DFT results

Task: estimate the r2SCAN result for tetragonal CsSnICl<sub>2</sub> (space group P4/mmm, No. 123).
Answer: volume 39.3 Å³ per atom

Q: What does PBE give for monoclinic Ga<sub>2</sub>S<sub>3</sub> (space group Cc, No. 9)?
A: The volume is 23.0 Å³ per atom.
When it is measured, the volume is 21.34 Å³/atom (294 K, diffraction).

Q: What does PBE+D3(BJ) give for monoclinic As<sub>2</sub>Se<sub>2</sub>S (space group C2/m, No. 12)?
A: The volume is 22.1 Å³ per atom.

Task: estimate the PBE result for hexagonal SiC (space group P6<sub>3</sub>/mmc, No. 194).
Answer: volume 8.5 Å³ per atom
Experimentally, SiC (24-layer polytype, R3m) has a volume of 10.37 Å³/atom (diffraction).

Task: estimate the r2SCAN result for cubic barium strontium titanium oxide BaSrTi<sub>2</sub>O<sub>6</sub> (space group Fm-3m, No. 225).
Answer: volume 12.3 Å³ per atom

Q: What does rev-vdW-DF2 give for monoclinic ZnPS<sub>3</sub> (space group C2/m, No. 12)?
A: The volume is 19.8 Å³ per atom.

Task: estimate the PBEsol result for orthorhombic hafnium zirconium titanium nitride HfZrTiN<sub>3</sub> (space group Imm2, No. 44).
Answer: volume 10.9 Å³ per atom

Q: What does PBEsol give for rhombohedral K<sub>4</sub>SeTe (space group R-3m, No. 166)?
A: The volume is 40.0 Å³ per atom.